Calculated properties

r²SCAN predicts that the (100) surface of Fe3Co (P4/mmm) has a surface energy γ of 2.80 J/m2.

r²SCAN predicts that Sn6CuLa2 (Amm2) has a volume per atom of 27.1 Å^3/atom.

HSE06 gives ZnCN2 (I-42d) a volume per atom of 13.4 Å^3/atom. As measured, it has a volume of 13.16 Å³/atom (293 K, diffraction).

r2SCANh predicts that Fe4Bi2O9 (Pbam) has a r2SCANh band gap of 3.02 eV and a difference between the direct and fundamental band gaps (r2SCANh) of 0.00 eV. Experiment gives it a band gap of 2.1 eV (approximate value).

HSE06 gives MnBiCa2O6 (P-1) an elastic modulus E at the HSE06 level of 182 GPa, a shear modulus of 71 GPa, a bulk modulus of 137 GPa, a minimum single-crystal shear modulus G_min of 49.3 GPa and an A^U of 0.411.

HSE06 gives InBiSeS2 (P21/m) a calculated band-gap energy of 1.80 eV.

r²SCAN gives CaBe2N2 (I4/mcm) a volume per atom of 10.5 Å^3/atom. When CaBe2N2 (I4/mcm) is measured, the volume is 10.64 Å³/atom (diffraction).

r²SCAN gives the (100) surface plane of alpha-CaH2 a surface energy γ of 0.62 J/m2.

r²SCAN predicts that the (100) surface plane of Ca4LiB3N6 (Im-3m) has a surface energy γ of 1.33 J/m2.

r²SCAN predicts that BeTa4B3 (Amm2) has a formation energy from the elements of -0.78 eV/atom.

r²SCAN gives Co5Al6 (Immm) (remark: the magnetic order is undecided) a magnetic moment of 0.00 μ_B/atom.

r²SCAN predicts that the (001) surface plane of TiCa2O4 (I4/mmm) has a surface energy γ of 1.02 J/m2.